Simulation summary

## orthorhombic Mg<sub>2</sub>ZrGeN<sub>4</sub> [#31]
PET-OMat-S (machine-learned potential) results
atomic volume: 13 Å³ per atom

## trigonal TiV<sub>3</sub>C<sub>2</sub> [#156]
HISS results
atomic volume: 11 Å³ per atom

## trigonal PdTeSe [#156]
WC results
atomic volume: 21 Å³ per atom

## monoclinic K<sub>2</sub>YScTe<sub>4</sub> [#10]
DFT (LDA) results
atomic volume: 32 Å³ per atom

## tetragonal GaAl<sub>2</sub>BN<sub>4</sub> [#82], at a pressure of 6 GPa
DFT (LDA) results
atomic volume: 9 Å³ per atom

## tetragonal Hg<sub>2</sub>CuSbS<sub>4</sub> [#121]
r²SCAN+SOC results
atomic volume: 25 Å³ per atom

## cubic Li<sub>2</sub>PtGa [#216]
vdW-DF2 results
atomic volume: 15 Å³ per atom
measured: volume 13.97 Å³/atom (diffraction)

## tetragonal CdSnO<sub>2</sub> [#122]
r²SCAN+rVV10 results
atomic volume: 17 Å³ per atom

## L10 TaIr, +0.5% [100] uniaxial strain
PET-OMAD-S (machine-learned potential) results
atomic volume: 16 Å³ per atom
measured: unstrained TaIr (Pmma): volume 15.47 Å³/atom (diffraction)

## fct FePt, +2% [100] uniaxial strain
DFT-PBEsol results
atomic volume: 14 Å³ per atom
measured: unstrained FePt (P4/mmm): volume 13.80 Å³/atom (diffraction)

## cubic Sc<sub>2</sub>IrCo [#225]
DFT (r2SCAN) results
atomic volume: 16 Å³ per atom

## hexagonal CsAgSe [#194]
hybrid DFT (HSE06) results
atomic volume: 33 Å³ per atom